Calculated properties

Q: What does r2SCAN give for Li8Ce7Ge10 (Cmmm)?
A: The atomic volume is 20.7 Å³ per atom.
When it is measured, the volume is 20.79 Å³/atom (200 K, diffraction).

Q: What does r2SCAN+SOC give for the barium scandium indium selenide Ba2ScInSe5 (Cmc21)?
A: The SOC-induced valence-band spin splitting is 0.00 meV, the spin-splitting coefficient αVB is 0.18 eV Å, the conduction-electron spin splitting is 0.00 meV and the conduction-band spin-splitting constant α is 0.13 eV Å.

Q: What does HSE06 give for C14H19N7 (P-1)?
A: The calculated bandgap energy is 5.47 eV.

Task: estimate the r2SCAN result for Zr3MnRh2 intermetallic (P4/mmm).
Answer: modulus of elasticity in shear 41.6 GPa, Young's modulus (Y) 113 GPa, negative ratio of transverse to axial strain 0.36, density ρ 8.22 g/cm³, hydrostatic bulk modulus 131 GPa and universal anisotropy factor AU 0.18

Task: estimate the r2SCAN result for the barium niobium ruthenium arsenide BaNbRuAs2 (I-4m2).
Answer: DOS(EF) 0.51 per eV per atom

Task: estimate the r2SCAN result for the yttrium platinum germanide YPt5Ge (P4/mmm).
Answer: formation energy from the elements -0.84 eV/atom

Q: What does HSE06 give for orthorhombic perovskite ScLaO3?
A: The calculated minimum direct energy gap is 5.85 eV and the calculated band gap with SOC is 5.84 eV.
Measurements on it find a band gap of 6.0 eV (onset of optical conductivity).

Task: estimate the r2SCAN+U result for MgCo4P8O28 (P1).
Answer: Mg-site Vzz -2.33 ×10²¹ V/m², η of the EFG at Mg 0.54, magnitude of e²qQ/h at the Mg site 11.2 MHz and frequency of the uppermost Mg NQR line 3.19 MHz